{"formula": "perovskite strontium stannate", "sg": "Pnma", "case": "(001) surface, 5.8-Å-thick slab", "xc": "HSE06@PBE", "theoretical band gap [eV]": 3.50, "observed": "bulk SrSnO3 (orthorhombic, Pnma): optical gap = 3.88 eV (powder, UV-Vis reflectance)"}
{"formula": "C54 titanium disilicide", "sg": "Fddd", "case": "(010) surface, 6.1-Å-thick slab", "xc": "DFT-PBE", "theoretical band gap [eV]": 0.00, "observed": "bulk TiSi2 (Fddd): band gap = 0 eV (a metal, no gap)"}